compound	symmetry	case	functional	remark	result	experiment
Mg<sub>2</sub>CdZn<sub>2</sub>Se<sub>5</sub>	R3m	(0001) in-plane biaxial strain of +1%	PET-OMat-S (machine-learned potential)	-	cell volume per atom 26.5 Å3/atom	-
ordered Mg<sub>0.8</sub>Zn<sub>0.2</sub>O	R-3m	(0001) in-plane biaxial strain of +0.8%	r²SCAN	-	cell volume per atom 9.5 Å3/atom	-
TiAg	Pmma	(010) in-plane biaxial strain of +2.4%	EAM (force field)	without LO-TO splitting	top zone-centre optical mode 218 cm⁻¹	-
Li<sub>2</sub>MgGeS<sub>4</sub>	I-4	-	B3PW91	-	computed E<sub>gap</sub> 4.45 eV	-
Ba<sub>2</sub>CuAu	P6<sub>3</sub>/mmc	uniaxially strained by +1.5% along [1-100]	HSE06	-	computed E<sub>gap</sub> 0.00 eV	-
MnPtF<sub>6</sub>	R-3	-	HSE06	-	computed E<sub>gap</sub> 3.77 eV	-
Ra<sub>2</sub>SrWO<sub>6</sub>	C2/m	-	PBEsol	-	lowest Γ-point phonon frequency excluding acoustic modes (imaginary reported as negative) 42.12 cm⁻¹; average electronic part of the relative permittivity 4.535; isotropically averaged refractive index n(λ → ∞) 2.130	-
CuAg	P6/mmm	-	PET-OMat-S (machine-learned potential)	-	cell volume per atom 17.0 Å3/atom	-
MgAg<sub>2</sub>SiS<sub>4</sub>	P-42m	-	r²SCAN	-	cell volume per atom 21.7 Å3/atom	-
BaAu<sub>2</sub>Cu<sub>3</sub>	P6/mmm	-	PBEsol	-	computed E<sub>gap</sub> 0.00 eV	-
NbNiCuAl	F-43m	lattice parameters set to ZrNiCuAl values	r²SCAN	doubtful: differences from other cells or methods may come from unequal k-meshes, smearings or other settings	lowest Γ-point phonon frequency excluding acoustic modes (imaginary reported as negative) 112.7 cm⁻¹	-
Zr<sub>2</sub>CdN	Cmcm	-	r2SCAN+rVV10	-	mean density of states in a window of roughly ±0.2 eV centred on E<sub>F</sub> 0.464 states/eV per atom	-
Rb<sub>2</sub>PdCd<sub>2</sub>Cl<sub>8</sub>	C2/m	-	PET-OMat-S (machine-learned potential)	-	formation energy -1.39 eV per atom	-
GaAl3SeTe5	Pm	-	HSE06	-	computed E<sub>gap</sub> 0.52 eV	-
VCrIr3Mn3	P-6m2	-	r²SCAN	doubtful: a missing or small moment may come from starting with too little spin, or none	formation energy 0.03 eV per atom	-
MnGaSn	I4mm	on the lattice of MnAlSn	HSE06	-	computed E<sub>gap</sub> 1.46 eV	-
RuSn	P2<sub>1</sub>3	-	HSE06	-	computed E<sub>gap</sub> 0.42 eV	-
KHI<sub>2</sub>	I4/mcm	-	PBEsol+D3(BJ)	-	formation energy -1.09 eV per atom	-
cubic Cs<sub>2</sub>NaAlF<sub>6</sub>	Fm-3m	+2% (001) biaxial strain, out-of-plane dimension fixed	HSE06	without LO-TO splitting	top zone-centre optical mode 516 cm⁻¹	-
Mg<sub>2</sub>RuH<sub>6</sub>	Fm-3m	-	optB88-vdW	-	cell volume per atom 8.1 Å3/atom	-
Sc<sub>2</sub>O<sub>2</sub>IBr	C2/m	-	r2SCAN+D3(BJ)-ATM	doubtful: the cell and its end members may not have kept one structure	mixing energy relative to ScOI and ScOBr in the C2/m structure 13.22 meV/atom	-
Au<sub>2</sub>Se	P-3m1	-	HSE06	-	cell volume per atom 20.2 Å3/atom	-
In2SnTe	I-42d	-	PBEsol	-	formation energy -0.10 eV per atom	-
MgWO<sub>4</sub>	C2/c	-	rVV10	without LO-TO splitting	top zone-centre optical mode 897 cm⁻¹	MgWO4 (wolframite, P2/c): highest zone-centre phonon 916.8 cm⁻¹ (single crystal, Raman scattering)
Ni2BiPO7	Cm	on the lattice of Ni2VPO7	MACE-MPA-0 (machine-learned potential)	without LO-TO splitting	top zone-centre optical mode 1132 cm⁻¹	-
Ti5W	P4/mmm	-	GAM	-	formation energy 0.12 eV per atom	-
PrRuSi	P4/nmm	lattice parameters set to PrCoSi values	PBEsol	-	mean density of states in a window of roughly ±0.2 eV centred on E<sub>F</sub> 2.162 states/eV per atom; spin polarisation near the Fermi level 55.19 %; maximum atom-resolved spin moment 1.876 Bohr magnetons	unstrained PrRuSi (P4/nmm): ordered moment 2.67 μB (for Pr, neutron diffraction)
Ir<sub>5</sub>Al<sub>4</sub>Ge	P4/mmm	uniaxially strained by +2% along [110]	HSE06	-	cell volume per atom 13.7 Å3/atom	-
SrAg<sub>2</sub>Zn	R3m	-	r²SCAN	-	mean density of states in a window of roughly ±0.2 eV centred on E<sub>F</sub> 0.414 states/eV per atom; average Fermi velocity 7.907 10⁵ m/s; direction-averaged Drude plasma frequency 5.756 eV; free-carrier plasma energy in the ab plane 6.588 eV; c-axis Drude plasma frequency 3.548 eV; direction-averaged resistivity scaling figure of merit (ρ<sub>0λ</sub>) 13.61 10⁻¹⁶ Ω m²	-
ordered In<sub>0.5</sub>Ga<sub>0.5</sub>As	R3m	-	GFN1-xTB (tight binding)	without LO-TO splitting	top zone-centre optical mode 253 cm⁻¹	-
wurtzite AlP	-	under 3 GPa	PET-MAD-S 1.6 (machine-learned potential)	-	cell volume per atom 19.9 Å3/atom	-
rocksalt ZnO	Fm-3m	under uniaxial strain of -1.5% in the [111] direction, other dimensions fixed	r2SCAN+D4	without LO-TO splitting	top zone-centre optical mode 263 cm⁻¹	unstrained ZnO (P63mc): highest zone-centre phonon 551.7 cm⁻¹ (single crystal, 10 K, inelastic neutron scattering)